{"compound": "MgLa₃In₁₂", "space_group": "No. 123", "system": "neutral Mg antisite on the In site (site 2 of 5), 32-atom simulation cell", "method": "PBEsol", "mean density of states in a window of roughly ±0.4 eV centred on E_F [states/eV per atom]": 0.467}
{"compound": "MoPd₆Zn", "space_group": "No. 123", "system": "W atom occupying a Mo lattice site, 1 out of 4", "method": "PBEsol", "substitution energy E_sub [eV]": -0.11}
{"compound": "Hg3STe2", "space_group": "Imm2", "system": "(010) surface, 13.4 Å film", "method": "r²SCAN", "theoretical band gap [eV]": 0.40}
{"compound": "WMoIrAg", "system": "(001) thin film, about 10 Å thick, orientation given in the ordered crystal's axes, with tantalum in place of the outermost molybdenum", "method": "HISS+SOC", "work function Φ [eV]": 3.58}
{"compound": "kotulskite (PdTe)", "space_group": "No. 194", "method": "TM", "mean density of states in a window of roughly ±0.2 eV centred on E_F [states/eV per atom]": 0.531, "average v_F [10⁵ m/s]": 5.637}
{"compound": "Mg₈NiPd₅Cu₂", "space_group": "No. 10", "method": "MACE-MPA-0 (machine-learned potential)", "K_0 [GPa]": 80}
{"compound": "GaBAs₂", "space_group": "No. 156", "system": "neutral As vacancy defect (next to 3 B and 1 Ga), 36 atoms per supercell, pure elements as reference", "method": "SevenNet-l3i5 (machine-learned potential)", "energy of formation [eV]": 0.77}
{"compound": "Zr8C4O", "space_group": "P-4m2", "system": "neutral Zr interstitial, 26-atom cell", "method": "HSE06", "mean density of states in a window of roughly ±0.4 eV centred on E_F [states/eV per atom]": 0.422}
{"compound": "Sc₂Pd₂Ga (100) surface", "space_group": "No. 71", "system": "6.4 Å thick", "method": "r²SCAN", "average nearest-neighbor distance [Å]": 2.606, "slab thickness between the outermost nuclei [Å]": 4.270, "minimum interatomic distance [Å]": 2.535}
{"compound": "AuCu₈", "system": "(101) thin film, ~10 Å slab cut parallel to the {311} planes of the cubic parent structure", "method": "r²SCAN", "work function Φ [eV]": 4.49}
{"compound": "ScHf₂B₆", "space_group": "No. 162", "system": "neutral Sc antisite on the Hf site, 27 atoms per supercell, pure elements as reference", "method": "LDA", "remark": "doubtful: it includes the strain energy of another functional's geometry", "energy of formation [eV]": 0.62}
{"compound": "AlSBr", "space_group": "C2/m", "system": "Cd substituting for Al, 1 in 12", "method": "PET-OMat-S+D3(BJ) (machine-learned potential)", "substitution energy E_sub [eV]": 2.07}
{"compound": "UNiO₄", "space_group": "No. 74", "method": "HSE06", "theoretical largest eigenvalue gap in the neighborhood of the Fermi level [eV]": 2.911, "theoretical energy separation between the highest filled and lowest empty states [eV]": 2.911, "largest on-site spin moment [μB]": 1.707}
{"compound": "Co2FeSi", "space_group": "Fm-3m", "method": "PBEsol", "mean density of states in a window of roughly ±0.4 eV centred on E_F [states/eV per atom]": 1.135, "largest on-site spin moment [μB]": 2.698, "experimental value": "ordered moment 2.6 μB (L2_1 full Heusler, for Fe, 300 K, XMCD at L2)"}
{"compound": "HfFe₂Ge (110) surface", "space_group": "No. 225", "system": "4.2 Å thick", "method": "r²SCAN", "largest on-site spin moment [μB]": 2.506}
{"compound": "Ag₄CuIn", "space_group": "No. 123", "system": "neutral Ag vacancy defect (12-fold site), 24 atoms per supercell, pure elements as reference", "method": "PET-OMAD-S (machine-learned potential)", "energy of formation [eV]": 0.63}
{"compound": "Cs2LiMnH6", "space_group": "P-3m1", "system": "O substituting for H, 5.56% O", "method": "TASK", "net spin magnetic moment per cell [μB]": 9.001, "largest on-site spin moment [μB]": 3.719}
{"compound": "Sc4CNO2", "space_group": "I4/mmm", "system": "(100) surface, 11.2 Å film", "method": "LDA", "work function Φ [eV]": 2.82}
{"compound": "YNiGeSi", "space_group": "No. 63", "method": "PBEsol", "remark": "doubtful: it includes the strain energy of another functional's geometry", "E_form [eV/atom]": -0.88}
{"compound": "Ta₄C₂SbAs", "space_group": "No. 187", "system": "Ge atom occupying an As lattice site, 1 out of 4", "method": "r2SCAN+D3(BJ)-ATM+SOC", "mean density of states in a window of roughly ±0.4 eV centred on E_F [states/eV per atom]": 0.344}
{"compound": "MgYAuCu", "space_group": "No. 216", "method": "HSE06", "remark": "doubtful: it includes the strain energy of another functional's geometry", "E_form [eV/atom]": -0.51}
{"compound": "HfRuPtSi₂ (100) surface", "space_group": "No. 119", "system": "3.9 Å thick", "method": "HISS+SOC", "work function Φ [eV]": 4.60}
{"compound": "IrRh₂Al₈", "space_group": "No. 1", "system": "neutral Rh antisite on the Al site (site 2 of 8), 33-atom simulation cell", "method": "PBEsol", "mean density of states in a window of roughly ±0.4 eV centred on E_F [states/eV per atom]": 0.324}
{"compound": "Ruddlesden-Popper Sr₂TiO₄", "system": "Co atom occupying a Ti lattice site, 1 out of 5", "method": "PBEsol", "net spin magnetic moment per cell [μB]": 1, "largest on-site spin moment [μB]": 0.710}